First-principles data

Q: What does PET-MAD-S 1.6 (machine-learned potential) give for BiIn2Cu3 in Amm2 (at 2.5 GPa)?
A: The volume is 18.7 Å³ per atom.

Q: What does SevenNet-0 (machine-learned potential) give for TaTiScO6 in P-31c?
A: The volume is 11.7 Å³ per atom.

Q: What does hybrid DFT (HSE06) give for GaVMgO4 in Imma?
A: The magnetic moment is 0.29 μB per atom.

Task: estimate the DFT (PBEsol) result for AlTeS in P21/c (remark: doubtful).
Answer: density of states within about 0.4 eV of the Fermi level 0.212 states/eV per atom

Task: estimate the r2SCAN+D3(BJ) result for C7H4Cl2O in P21 (-3% biaxial strain in the (001) plane).
Answer: electron effective mass 2.95 electron masses

Task: estimate the DFT (PBEsol) result for ordered Mg0.25Zn0.75S in P-43m.
Answer: volume 20.0 Å³ per atom

Task: estimate the hybrid DFT (HSE06) result for In2PdNi2 in P3m1.
Answer: volume 16.5 Å³ per atom

Q: What does hybrid DFT (HSE06) give for MoO3 in Cmcm (-1.6% biaxial strain in the (100) plane)?
A: The calculated smallest direct gap is 1.927 eV.
Measurements on MoO3 (orthorhombic alpha-MoO3, Pnma) find a smallest direct gap of 3.2 eV (nanostructure, diffuse reflectance spectroscopy).

Q: What does DFT-LDA give for Al2SeSCl2 in Pm (remark: doubtful: it includes the strain energy of another functional's geometry)?
A: The formation energy is -1.45 eV per atom.

Q: What does hybrid DFT (HSE06) give for BaPbO2 in P4/mmm?
A: The electron effective mass is 0.21 electron masses.

Q: What does DFT (r2SCAN) give for MoTiN2 in Pmm2?
A: The density of states within about 0.2 eV of the Fermi level is 0.058 states/eV per atom.

Task: estimate the DFT (PBEsol) result for Ag3Zn2F7 in I4/mmm (at 8 GPa).
Answer: electron effective mass 0.39 electron masses

Task: estimate the SCAN result for PbGe9 in I-4m2 (+1% biaxial strain in the (100) plane).
Answer: density of states within about 0.2 eV of the Fermi level 0.081 states/eV per atom

Q: What does DFT (PBEsol) give for Ga3K2 in I4/mmm?
A: The calculated smallest direct gap is 0.388 eV.

Task: estimate the DFT (PBEsol) result for NbTaCN in R-3m.
Answer: density of states within about 0.2 eV of the Fermi level 0.288 states/eV per atom

Task: estimate the PET-OMat-S (machine-learned potential) result for Cu2HgSnS2Te2 in C2.
Answer: formation energy -0.22 eV per atom